DFT results

According to DFT-PBEsol, SiGe4C [P3m1, no. 156] (at 1.5 GPa) has a lowest zone-centre optic mode frequency (negative when imaginary) of 60.67 cm^-1.

At the vdW-DF level, CaNb2O6 [C2/m] shows a volume of 15 Å3/atom. Experiment gives CaNb2O6 (Pbcn) a volume of 12.41 Å³/atom (diffraction).